DFT-r2SCAN run on Sr2CoMnO5 [P4/mmm] (remark: the magnetic order is undecided) finished: maximum on-site magnetic moment = 3.05 μB, volume magnetization μ0M = 0.10 T, magnitude of the spin polarization at the Fermi level = 54 %, magnetic energy difference ΔE = E_other − EFM (lowest-energy other order) = -22 meV per magnetic atom
DFT-PBE run on Y2CoAu [Fm-3m] finished: maximum on-site magnetic moment = 0.94 μB, volume magnetization μ0M = 0.00 T, magnitude of the spin polarization at the Fermi level = 0.0 %, magnetic energy difference ΔE = E_other − EFM (lowest-energy other order) = -24 meV per magnetic atom
r2SCAN+rVV10 run on NaCo3O6 [Cm] finished: maximum on-site magnetic moment = 0.78 μB, volume magnetization μ0M = 0.00 T, magnetic energy difference ΔE = E_other − EFM (lowest-energy other order) = -13 meV per magnetic atom
r2SCAN+U+rVV10 run on MnBrCl2 [C2/m] finished: maximum on-site magnetic moment = 3.79 μB, volume magnetization μ0M = 0.00 T, magnetic energy difference ΔE = E_other − EFM (lowest-energy other order) = -11 meV per magnetic atom
DFT-r2SCAN run on NaVP2S6 [P2/c] finished: maximum on-site magnetic moment = 1.64 μB, volume magnetization μ0M = 0.00 T, magnetic energy difference ΔE = E_other − EFM (lowest-energy other order) = -64 meV per magnetic atom
DFT-r2SCAN run on VMnCo2 [Fm-3m] finished: maximum on-site magnetic moment = 3.36 μB, volume magnetization μ0M = 1.45 T, magnitude of the spin polarization at the Fermi level = 74 %, magnetic energy difference ΔE = E_other − EFM (lowest-energy other order) = 110 meV per magnetic atom
r2SCAN+rVV10 run on Ni2TiTcO6 [R-3] finished: maximum on-site magnetic moment = 1.59 μB, volume magnetization μ0M = 0.00 T, magnetic energy difference ΔE = E_other − EFM (lowest-energy other order) = -155 meV per magnetic atom
rev-vdW-DF2 run on Mo3SeCl7 [P3m1] finished: maximum on-site magnetic moment = 0.57 μB, volume magnetization μ0M = 0.05 T, magnetic energy difference ΔE = E_other − EFM (lowest-energy other order) = -35 meV per magnetic atom
r2SCAN+U run on MnO [Cmmm] finished: maximum on-site magnetic moment = 4.24 μB, volume magnetization μ0M = 0.00 T, magnetic energy difference ΔE = E_other − EFM (lowest-energy other order) = -94 meV per magnetic atom; vs experimental value: MnO (Fm-3m): ordered moment = 4.79 μB (for Mn)
DFT-r2SCAN run on Y3Al [Pm-3m] finished: maximum on-site magnetic moment = 0.33 μB, volume magnetization μ0M = 0.15 T, magnitude of the spin polarization at the Fermi level = 35 %
r2SCAN+U run on Li6Mn3O2F8 [P-4m2] finished: maximum on-site magnetic moment = 4.14 μB, volume magnetization μ0M = 0.00 T, magnetic energy difference ΔE = E_other − EFM (lowest-energy other order) = -66 meV per magnetic atom
r2SCAN+U run on AlVMo2O6 [R3] (remark: the magnetic order is undecided) finished: maximum on-site magnetic moment = 1.67 μB, volume magnetization μ0M = 0.00 T, magnetic energy difference ΔE = E_other − EFM (lowest-energy other order) = -232 meV per magnetic atom
r2SCAN+U run on CrVO3 [P2/c] finished: maximum on-site magnetic moment = 2.42 μB, magnetic energy difference ΔE = E_other − EFM (lowest-energy other order) = -24 meV per magnetic atom
r2SCAN+U run on SmNiO2(OH) [Pmc2_1] (remark: 4f moments left out) finished: maximum on-site magnetic moment = 1.64 μB, volume magnetization μ0M = 0.00 T, magnetic energy difference ΔE = E_other − EFM (lowest-energy other order) = -71 meV per magnetic atom
DFT-r2SCAN run on CsMnP [P4/nmm] finished: maximum on-site magnetic moment = 3.91 μB, volume magnetization μ0M = 0.00 T, magnetic energy difference ΔE = E_other − EFM (lowest-energy other order) = -417 meV per magnetic atom; vs experimental value: ordered moment = 3.55 μB (for Mn, at 5 K, by neutron diffraction, on a powder)
r2SCAN+U+rVV10 run on Mn3Cl5 [P-3m1] finished: maximum on-site magnetic moment = 4.49 μB, volume magnetization μ0M = 0.00 T, magnetic energy difference ΔE = E_other − EFM (lowest-energy other order) = -105 meV per magnetic atom